First-principles data

- SeSiY₂ (space group I4₁/amd), neutral point defect V_{Se}: r2SCAN+rVV10 change in total cell magnetization due to one vacancy 0.00 μ_B
- copper zinc silicon selenide (Cu₂ZnSiSe₄) (space group Pc): HSE06 hybrid DFT calculated band gap 2.1 eV; vs experiment: band gap 2.22 eV (wurtz-kesterite, direct)
- orthorhombic perovskite strontium zirconium oxide (space group Pnma): r2SCAN meta-GGA ρ_calc 5.42 g/cm3, energy above the convex hull of competing phases -38 meV/atom, cohesive energy Ec 6.78 eV per atom; vs experiment: density 5.48 g/cm³
- Ga₂Nb₃Ni₃ (space group Cmcm), (021) surface, spin-unpolarized: r2SCAN meta-GGA (remark: perhaps lowered by a distortion) surface energy γ 2.3 J m-2
- CoN₁₆Pt₇ (space group R3̄): r2SCANh ρ_calc 12.61 g/cm3, energy above the convex hull of competing phases 429 meV/atom
- As₃CsO₁₂Zr₂ (space group R3̄c): DD-RSH-CAM with spin-orbit coupling calculated smallest vertical gap relative to the band gap Eg, both from DD-RSH-CAM 0.00 eV
- Dy₂PdZn₁₆ (space group R3m): r2SCAN meta-GGA mean atomic volume 15 A^3/atom
- yttrium disulfide (YS₂) (space group C2/m): r2SCAN meta-GGA bulk modulus 76 GPa
- AlB2-type YB2 (space group P6/mmm), (11-22) surface: r2SCAN+rVV10 surface energy γ 2.2 J m-2
- La3Ga5HfO14 (space group P321): r2SCAN meta-GGA E_f -2.9 eV per atom
- diaspore (aluminum oxide hydroxide): r2SCAN+rVV10, averaged at 300 K mean hole effective mass mh* 2.82 mₑ
- CrCo6Ga5 (space group Cmmm): r2SCAN meta-GGA shear modulus 92 GPa, Young's modulus E 237 GPa
- Al4SnO7 (space group Pmn21), (111) surface: r2SCAN meta-GGA surface energy γ 1.2 J m-2
- scandium chromite (ScCrO₃) (space group R3̄): HSE06 hybrid DFT calculated band gap 4.8 eV
- Au₆CuIn₂ (space group P4₂/mnm): r2SCAN meta-GGA calculated band gap 0.0 eV
- Zr3Si2 (space group P4/mbm): r2SCAN+rVV10 mean atomic volume 19 A^3/atom
- InO₂Sc₃ (space group Pmmn): r2SCAN+rVV10 shear modulus 32 GPa, Young's modulus E 85 GPa
- CdMg₂S₂Se (space group Cmc2₁): r2SCAN+rVV10 ρ_calc 3.45 g/cm3, energy above the convex hull of competing phases 59 meV/atom, cohesive energy Ec 3.62 eV per atom
- Lu2Co2P2N (space group C2/m): r2SCAN meta-GGA maximum local magnetic moment 1.04 μ_B, magnetization 0.28 T, magnitude of the spin polarization at the Fermi level 44 %, magnetic energy difference ΔE = E_other − EFM (lowest-energy other order) 6 meV per magnetic atom
- Pd₅Sr (space group P6/mmm), (0001) surface: r2SCAN meta-GGA surface energy γ 1.5 J m-2
- As₂GdNi₂Zr (space group P3̄m1): r2SCAN meta-GGA maximum local magnetic moment 7.11 μ_B, magnetization 0.83 T, magnitude of the spin polarization at the Fermi level 1 %, magnetic energy difference ΔE = E_other − EFM (lowest-energy other order) 9 meV per magnetic atom
- B₁₅Ni₄₈Si (space group Cm), spin-unpolarized: r2SCAN meta-GGA ρ_calc 8.42 g/cm3, cohesive energy Ec 5.25 eV per atom, DOS(EF) 0.651 per eV per atom
- As₄CdMgSn₂ (space group I4̄), point defect Zn_{Sn}: r2SCAN+rVV10, against HSE06's band edges acceptor energy level EA measured from the top of the valence band 0.14 eV, deepest defect level measured from the nearest band edge 0.30 eV
- TlNO3-III (space group Pnma): HSE06 hybrid DFT min[E_CB2(k) − E_CB1(k)] for k near the CBM (HSE06, up to 5 eV) 0.00 eV
- BiSiTe₃ (space group P3̄1m): r2SCAN+rVV10 minimum site-exchange energy of two unlike atoms 1.68 eV
- RuY₂ (space group I4/mcm), (211) surface: r2SCAN meta-GGA WF 2.7 eV
- Li3BN2 (space group P42/mnm): r2SCAN+rVV10 E_f -1.0 eV per atom; vs experiment: formation enthalpy -534.5 kJ/mol (high-temperature oxide melt drop solution calorimetry)
- AgMg₂Sc (space group Fm3̄m): r2SCAN meta-GGA mean atomic volume 20 A^3/atom
- Bi₃O₁₁Pt₃ (space group Pn3̄): r2SCAN meta-GGA shear modulus 64 GPa, Young's modulus E 170 GPa
- Bi₂InNbO₇ (space group Imma): an optimally tuned hybrid (PBE-based) SR exact-exchange weight from optimal tuning 19.3 %, spread of the WF selected for tuning 1.92 Å²
- Cu₂SnTh₂ (space group P4/mbm), (201) surface: RPBE E_ads(O) from RPBE -2.67 eV, DFT-RPBE CO adsorption energy -1.57 eV, DFT-RPBE adsorption energy of atomic oxygen minus that of CO -1.11 eV
- Ag₈Al₈Cd₁₅HgS₃₂ (space group I4̄): r2SCANh magnetic moment per atom 0.0 μ_B/atom